Simulation summary

PBEsol predicts that Si5C in P3m1 ((0001) biaxial strain, ε = -1.6%) has a lowest optical phonon at the zone centre (negative if imaginary) of 94.09 cm⁻¹.
HSE06 gives hexagonal Pd2Ge in P-62m ((0001) biaxial strain, ε = +3%) a lowest optical phonon at the zone centre (negative if imaginary) of 55.20 cm⁻¹.
PBEsol gives CuGaC4N4 in P-43m a mean electronic relative permittivity of 2.892, a long-wavelength refractive index (mean over directions) of 1.701 and a birefringence (extraordinary less ordinary index) of 0.000.
Experiment gives unstrained V2O5 (P21/m) a highest zone-centre phonon of 1017 cm⁻¹ (powder, Raman spectroscopy). rVV10 predicts that beta-V2O5 in P21/m (-1.2% uniaxial strain along [100]) (remark: without LO-TO splitting) has a highest zone-center phonon frequency of 1046 cm-1.
PBEsol predicts that Ga3Ca2Si in Cm (remark: without LO-TO splitting) has a highest zone-center phonon frequency of 262 cm-1.
HSE06 gives AlSbO4 in P21 a mean distance from the Sb site to its 4 nearest neighbours of 1.846 Å.
MACE-MPA-0 (machine-learned potential) predicts that C15 NbCr2 in Fd-3m (+1.5% biaxial strain in the (001) plane) has a lowest optical phonon at the zone centre (negative if imaginary) of 140.5 cm⁻¹.
HISS predicts that Sr4IrAu in P4/mmm has a density of states within about 0.2 eV of the Fermi level of 0.220 states/eV per atom.